Calculated properties

According to r2SCAN+rVV10, Cs<sub>2</sub>NaCoF<sub>6</sub> (R-3m, rhombohedral) (biaxially strained by -0.5% in the (0001) plane) has a largest local magnetic moment (spin contribution) of 3.115 μB, a strain-induced change in total energy of 0.209 meV per atom and a mean biaxial stress (tension positive) of -0.410 GPa.
At the PBEsol level, ordered Mg<sub>0.5</sub>Zn<sub>0.5</sub>Se (P3m1, trigonal) (biaxially strained by -0.8% in the (0001) plane) shows a strain-induced change in total energy of 1.049 meV per atom and a mean biaxial stress (tension positive) of -0.804 GPa.
According to PBEsol, CaCu5-type YCu<sub>5</sub> (P6/mmm, hexagonal) has a mean atomic volume of 14.3 Å³/atom. As measured, it has a volume of 14.76 Å³/atom (diffraction).
At the GFN1-xTB (tight binding) level, CSi<sub>3</sub> (P-4m2, tetragonal) shows a mean atomic volume of 16.0 Å³/atom.